{"compound": "HfSe10Sn4", "space_group": "P-3m1, No. 164", "system": "biaxially strained by +0.5% in the (0001) plane", "method": "HSE06@PBE", "calculated bandgap [eV]": 1.21}
{"compound": "CrPt6V", "space_group": "P4/mmm, No. 123", "method": "WC", "calculated bandgap [eV]": 0.00}
{"compound": "AlInSb2", "space_group": "R3m, No. 160", "system": "(0001) in-plane biaxial strain of +2%, no out-of-plane cell relaxation", "method": "HSE06", "calculated bandgap [eV]": 0.74}
{"compound": "Hf2InP", "space_group": "P63/mmc, No. 194", "method": "HSE06", "calculated bandgap [eV]": 0.00}
{"compound": "BaMgF4", "space_group": "Cmcm", "system": "+3% uniaxial strain along [010], other dimensions held", "method": "SCAN0", "calculated bandgap [eV]": 10.16, "experiment": "unstrained BaMgF4 (Cmc21): optical gap 9.5 eV (absorption onset from transmission and excitation spectra)"}
{"compound": "Cd4Se5Zn", "space_group": "I-4, No. 82", "system": "biaxially strained by -2.4% in the (001) plane", "method": "HSE06", "calculated bandgap [eV]": 1.59}
{"compound": "SeTe2", "space_group": "P63mc, No. 186", "system": "initialized in the P63mc phase", "method": "B3LYP", "calculated bandgap [eV]": 1.26}
{"compound": "HgPbSe2Te2Zn2", "space_group": "P1, No. 1", "method": "PBEsol", "calculated bandgap [eV]": 0.56}
{"compound": "Ni2Si6Ti", "space_group": "Immm, No. 71", "method": "WC", "calculated bandgap [eV]": 0.00}
{"compound": "Au2ClF3", "space_group": "P-1, No. 2", "method": "HSE06+D3(BJ)", "calculated bandgap [eV]": 1.13}
{"compound": "CuPAsN", "space_group": "I212121", "method": "HSE06", "calculated bandgap [eV]": 0.00}
{"compound": "As4BeGeSiZn", "space_group": "C2, No. 5", "system": "I-4 ordered phase", "method": "AK13", "calculated bandgap [eV]": 1.49}